DFT results

## BaSrMg4Bi4 in P-3m1
GLLB-SC results
calculated band gap E_g: 1.32 eV

## rhombohedral perovskite lanthanum aluminate, +3% uniaxial strain along [0001]
vdW-DF results
calculated band gap E_g: 3.81 eV
experiment: unstrained LaAlO3 (perovskite, R-3c): band gap 5.6 eV

## TiVO3 in R3c, at 5 GPa
PBEsol results
calculated band gap E_g: 0.00 eV

## AlBNP in P6̄m2, +1% biaxial strain in the (0001) plane
PBE+D3(BJ) results
remark: doubtful: the gap is so narrow that the bands may be crossed or inverted
calculated band gap E_g: 0.14 eV

## bunsenite (nickel oxide), -3% biaxial strain in the (110) plane
WC results
calculated band gap E_g: 0.00 eV
experiment: unstrained NiO (rock-salt, Fm-3m): band gap 4.0 eV (approximate, gap for the d states)

## Cs2Pb2Cl3IBr2 in Pmm2, -1% biaxial strain in the (001) plane
PBEsol0 results
calculated band gap E_g: 3.01 eV

## SnPtTe₄ in P2/m, -3% biaxial strain in the (010) plane
rev-vdW-DF2 results
calculated band gap E_g: 0.00 eV

## Ni₄In₇Sb in R3m, +2.4% biaxial strain in the (0001) plane
PBEsol results
calculated band gap E_g: 0.00 eV

## Al₅GaAs₄Sb₂ in P1
PBE0@PBE results
calculated band gap E_g: 2.17 eV

## HfAg₃ in P6₃/mmc
vdW-DF-cx results
calculated band gap E_g: 0.00 eV

## CsSr₄ in R3̄m
rev-vdW-DF2 results
calculated band gap E_g: 0.00 eV

## Sr₂ZrTiO₆ in I4/m
HSE06 results
calculated band gap E_g: 4.25 eV

## tetragonal hafnium oxide, +2% biaxial strain in the (001) plane
optB88-vdW results
calculated band gap E_g: 4.45 eV
experiment: unstrained HfO2 (phase not stated): band gap 5.5 eV

## Li2OsFeN6 in R-3, at 16 GPa
optB86b-vdW results
calculated band gap E_g: 0.00 eV

## chromium niobate in Cmmm, +2.25% uniaxial strain along [010], other dimensions held
PBE results
calculated band gap E_g: 0.00 eV
experiment: unstrained CrNbO4 (alloy, P42/mnm): band gap 2.39 eV (UV-vis diffuse reflectance)

## Ge₂BiSbS₅ in R3m, +1.6% uniaxial strain along [0001], other dimensions held
rev-vdW-DF2 results
calculated band gap E_g: 0.00 eV

## Al₃NP₂ in P3m1
HSE06 results
calculated band gap E_g: 0.84 eV

## 2H-WSSe in P63mc
GW (G0W0@PBE) results
remark: doubtful
calculated band gap E_g: 1.12 eV
experiment: WSSe (P3m1): optical gap 1.84 eV (film, 1 layer, photoluminescence band centre)

## cubic perovskite BaGeO3 in Pm-3m
PBE results
calculated band gap E_g: 0.00 eV

## wurtzite beryllium sulfide
HSE06@PBE results
calculated band gap E_g: 4.59 eV
experiment: BeS (F-43m): band gap 5.5 eV

## beta-potassium bismuth sulfide
HSEsol results
calculated band gap E_g: 2.00 eV
experiment: optical gap 1.55 eV (at room temperature, by diffuse reflectance, on a powder)

## K₃SbTe₄ in R3c, -2.4% uniaxial strain along [11-20]
PW91 results
calculated band gap E_g: 0.35 eV

## rutile MnF2 in P42/mnm, +2.4% biaxial strain in the (001) plane
PBEsol results
remark: not the ground state; doubtful
calculated band gap E_g: 0.92 eV
experiment: unstrained MnF2 (rutile, P42/mnm): band gap 9.0 eV

## WMoSe₄ in P6̄m2, +1.6% biaxial strain in the (0001) plane, other dimensions held
PBE0@PBE results
calculated band gap E_g: 1.86 eV
experiment: Mo0.5W0.5Se2 (monolayer, P63/mmc): optical gap 1.65 eV (monolayer, 12 K, photoluminescence)

## magnesium titanate in R3m
HSE06 results
calculated band gap E_g: 3.71 eV
experiment: MgTiO3 (geikielite, R-3): band gap 3.7 eV

## Ag₃Cu₃Sn₂ in R3m
r²SCAN results
calculated band gap E_g: 0.00 eV

## Ba₂Bi₂O₅ in P2₁/c
HSE06@PBE results
calculated band gap E_g: 3.08 eV

## CaPbPt₃O₈ in R3m, +3% uniaxial strain along [11-20]
LDA results
calculated band gap E_g: 0.16 eV

## CaHfAg₂Sn₄ in P4/mmm, -1% uniaxial strain along [110]
RPBE results
calculated band gap E_g: 0.00 eV

## LiSbHf₂O₆ in I4̄2m, at 2 GPa
HSE06@PBE results
calculated band gap E_g: 2.74 eV

## Ga₂AlPAs₂ in Imm2, +0.5% biaxial strain in the (001) plane
RPBE results
calculated band gap E_g: 0.95 eV

## GaAl₂Sb₃ in P3m1
GW (G0W0@PBE) results
calculated band gap E_g: 1.01 eV